First-principles data

GGA-PBEsol predicts that Co5Mn3Pd2 in P3m1, No. 156 has a volume of 11.2 Å³ per atom. r2SCAN+rVV10 gives Se4Te2VW2 in P3m1, No. 156 a volume of 22.9 Å³ per atom. PET-OMat-S+D3(BJ) (machine-learned potential) predicts that Cd2Mn2SSe3 in P1 has a volume of 25.6 Å³ per atom. r²SCAN predicts that Fe6P4Zr in P-6m2, No. 187 has a volume of 11.3 Å³ per atom. r2SCAN+rVV10 predicts that BSe in Fm-3m has a volume of 12.9 Å³ per atom. GGA-PBEsol predicts that CdCu4Zr in F-43m, No. 216 has a volume of 14.0 Å³ per atom. PET-OMat-S (machine-learned potential) predicts that La2Mg2Pt3 in R-3m, No. 166 has a volume of 23.2 Å³ per atom. rev-vdW-DF2 gives Al3InP3Sb in Pmm2, No. 25 a volume of 24.2 Å³ per atom. GGA-PBEsol predicts that Ba5Se4Te in I4/m, No. 87 has a volume of 36.8 Å³ per atom. HSE predicts that MgOZn3 in Pm-3m, No. 221 has a volume of 15.6 Å³ per atom. GGA-PBEsol predicts that Fe2Ni5Pt4Ru2 in Cm, No. 8 has a volume of 12.6 Å³ per atom. rVV10 gives C3H9In in P42/n, No. 86 (under an applied pressure of 1.5 GPa) a volume of 8.9 Å³ per atom. In the lab, C3H9In (P42/n) at ambient pressure shows a volume of 10.27 Å³/atom (100 K, diffraction).